| Compound | System | Theory | Theoretical Eg [eV] | experiment |
|---|---|---|---|---|
| tetragonal lanthanum orthovanadate | +2.25% biaxial strain in the (001) plane | DD-RSH-CAM | 6.30 | unstrained LaVO4 (monoclinic monazite, P21/c): band gap 3.5 eV (powder) |